DFT results

formula, space group, system, theory, remark, result, lab value
trigonal vanadium(IV) telluride, P-3m1, -, r²SCAN+rVV10, -, lowest zone-centre optic mode frequency (negative when imaginary) 103.0 cm⁻¹, -
C15 V2Ta, -, +1.6% (111) biaxial strain, r²SCAN, -, lowest zone-centre optic mode frequency (negative when imaginary) 153.2 cm⁻¹, -
Cu3Al, I4/mmm, -, HSE, -, lowest zone-centre optic mode frequency (negative when imaginary) 141.5 cm⁻¹, -
tetragonal LiNaS, P42/mmc, -, PET-MAD-S 1.6 (machine-learned potential), -, lowest zone-centre optic mode frequency (negative when imaginary) 106.4 cm⁻¹, -
orthorhombic diantimony triselenide, -, -2% (100) biaxial strain, PET-OMat-S+D3(BJ) (machine-learned potential), -, lowest zone-centre optic mode frequency (negative when imaginary) 21.17 cm⁻¹, -
rhombohedral Bi2SnTe4, R-3m, -, r²SCAN+rVV10, -, lowest zone-centre optic mode frequency (negative when imaginary) 28.50 cm⁻¹, -
tetragonal CoMg4, I4/m, -, SevenNet-l3i5 (machine-learned potential), -, lowest zone-centre optic mode frequency (negative when imaginary) 141.7 cm⁻¹, -
cubic ordered Sr0.5Ca0.5Ag, Fm-3m, -, HSE, -, lowest zone-centre optic mode frequency (negative when imaginary) 49.94 cm⁻¹, -
monoclinic PtVGe, P21/m, "+4.5% biaxial strain in (100), no Poisson relaxation", PET-OMat-S (machine-learned potential), -, lowest zone-centre optic mode frequency (negative when imaginary) 62.11 cm⁻¹, -
trigonal HfSn2S3Se3, P3m1, -, r²SCAN+D3(BJ)-ATM, -, lowest zone-centre optic mode frequency (negative when imaginary) 17.13 cm⁻¹; direction-averaged optical dielectric constant 7.828; static refractive index n(0) averaged over directions 2.798, -
NaLi2Zr3Rh3Sn3, Imm2, at 9 GPa, GGA-PBEsol, -, lowest zone-centre optic mode frequency (negative when imaginary) 106.4 cm⁻¹, -
monoclinic GaIn3Se3S, Cm, 4 GPa, rVV10, -, lowest zone-centre optic mode frequency (negative when imaginary) 41.89 cm⁻¹, -
Sc2SnSb, R-3m, on the lattice of Sc2SnAs, HISS, -, lowest zone-centre optic mode frequency (negative when imaginary) 124.6 cm⁻¹, -
tetragonal CrHf4, I4/m, at the lattice parameters of Hf4W, MACE-MPA-0 (machine-learned potential), -, lowest zone-centre optic mode frequency (negative when imaginary) 34.80 cm⁻¹, -
tetragonal Pd5SiAs, P4/mmm, -, MACE-MPA-0 (machine-learned potential), -, lowest zone-centre optic mode frequency (negative when imaginary) 27.86 cm⁻¹, -
monoclinic Cu3ScY2O6, C2/m, -, GGA-PBEsol, -, lowest zone-centre optic mode frequency (negative when imaginary) 33.02 cm⁻¹; direction-averaged optical dielectric constant 5.396; static refractive index n(0) averaged over directions 2.323, -
α-zinc diphosphide, -, +2% (001) biaxial strain, r²SCAN, -, lowest zone-centre optic mode frequency (negative when imaginary) 59.03 cm⁻¹; direction-averaged optical dielectric constant 9.019; static refractive index n(0) averaged over directions 3.003, "unstrained ZnP2 (P41212): refractive index 3.28 (single crystal, at 632.8 nm, in the basal plane, 293 K)"
tetragonal Sn2Pd, I4/mcm, -, r²SCAN, -, lowest zone-centre optic mode frequency (negative when imaginary) 58.08 cm⁻¹, -
Cd6SeTe3S2, C2, -, PET-MAD-S 1.6 (machine-learned potential), -, lowest zone-centre optic mode frequency (negative when imaginary) -37.62 cm⁻¹, -
ZrTiPd, P4/nmm, -0.8% biaxial strain in the (001) plane, EAM (force field), doubtful: it relaxed to a cell whose proportions differ from the given one's by over 8%, lowest zone-centre optic mode frequency (negative when imaginary) 87.19 cm⁻¹, -
trigonal Au3RbTe2, P-3m1, -, WC, doubtful: it relaxed to a cell whose proportions differ from the given one's by over 8%, lowest zone-centre optic mode frequency (negative when imaginary) 36.00 cm⁻¹, -
InGa2AlAs4, Pmm2, +1.6% biaxial strain in the (001) plane, r²SCAN, -, lowest zone-centre optic mode frequency (negative when imaginary) 58.15 cm⁻¹, -
tetragonal Pb2GeTe2F2, P-4m2, at the lattice parameters of Ba2GeTe2F2, HSE, -, lowest zone-centre optic mode frequency (negative when imaginary) -74.69 cm⁻¹, -
orthorhombic Ir2Mn, Cmmm, under uniaxial strain of +3.6% in the [010] direction, GGA-PBEsol, -, lowest zone-centre optic mode frequency (negative when imaginary) 99.01 cm⁻¹, -